Simulation summary

K$_{3}$RuO$_{3}$ in Cmcm, no. 63
functional: r²SCAN
energy above the convex hull: 6 meV per atom
cohesive energy of the solid: 3.84 eV/atom
theoretical density: 3.20 g/cm³

Ti$_{2}$Bi in I4/mmm, no. 139
functional: r²SCAN
absorptive part of the interband relative permittivity at 0.5 eV: 26
absorptive part of the interband relative permittivity at 0.75 eV: 29
absorptive part of the interband relative permittivity at 1 eV: 35
absorptive part of the interband relative permittivity at 1.25 eV: 28
absorptive part of the interband relative permittivity at 1.5 eV: 27
absorptive part of the interband relative permittivity at 2 eV: 28

Sr2Mn(CO3)F5 in P21/c
functional: r²SCAN+U shifted to the HSE06 gap
E$_{onset}$ (direct absorption, α = 1/μm): 3.48 eV
computed blueshift of the absorption onset from the bandgap: 0.12 eV
E$_{onset}$ (direct absorption, α = 10/μm): 4.38 eV
589 nm absorption coefficient due to k-conserving transitions: 0.00 per μm
limiting efficiency of a 0.5-micrometre-thick solar cell based on the direct absorption spectrum: 1.1 %

YCo$_{2}$AlC in Cmcm, no. 63
functional: r²SCAN
resistivity–mean free path product along the worst axis: 22.8 ×10⁻¹⁶ Ω m²

K$_{2}$CdBr$_{4}$ in P2$_{1}$, no. 4
functional: r²SCAN+rVV10 shifted to the HSE06 gap
E$_{onset}$ (direct absorption, α = 1/μm): 4.54 eV
computed blueshift of the absorption onset from the bandgap: 0.05 eV
E$_{onset}$ (direct absorption, α = 10/μm): 5.10 eV
589 nm absorption coefficient due to k-conserving transitions: 0.00 per μm
limiting efficiency of a 0.5-micrometre-thick solar cell based on the direct absorption spectrum: 0.0 %

CsF4Sc in Cmcm
functional: r²SCAN
energy offset between the first and second valence bands: 0.00 eV

GdFeO3 in Pnma
functional: HSE
computed band-gap energy: 3.65 eV
experiment: band gap 2.21 eV (powder, UV-vis absorption)

Ba2ZnTaO6 in Fm-3m
functional: r²SCAN
L* (CIELAB colour): 22
a*: -7
b* coordinate in CIELAB colour space: -19
chroma in the CIE L*a*b* colour space: 20

GdBi$_{2}$O$_{4}$Br in P4/mmm, no. 123
functional: r²SCAN
density of states effective mass for electrons: 0.29 m₀
CB effective density of states at 300 K: 3.9e+18 cm^-3
splitting between the lowest CB and the next like-spin CB: 2.02 eV
hole eff. mass: 1.1 m₀
density-of-states mass m$_{d}$* for holes: 2.0 m₀
300 K effective density of valence-band states N$_{V}$: 7.3e+19 cm^-3

ScPtGaAl in Amm2
functional: r²SCAN
stiffness coefficient c$_{44}$: 49.5 GPa
stiffness coefficient c$_{55}$: 73.4 GPa
stiffness coefficient c$_{66}$: 95.3 GPa

La3MgIn12 in P4/mmm
functional: r²SCAN
optical absorption per unit volume of a small spherical particle in water between 400 and 700 nm: 12 μm²/μm³
optical absorption per unit volume of a small spherical particle in water between 700 and 1350 nm: 2.5 μm²/μm³

LaSnSi in Cmcm
functional: r²SCAN
absorptive part of the interband relative permittivity at 0.5 eV: 27
absorptive part of the interband relative permittivity at 0.75 eV: 27
absorptive part of the interband relative permittivity at 1 eV: 28
absorptive part of the interband relative permittivity at 1.25 eV: 26
absorptive part of the interband relative permittivity at 1.5 eV: 23
absorptive part of the interband relative permittivity at 2 eV: 17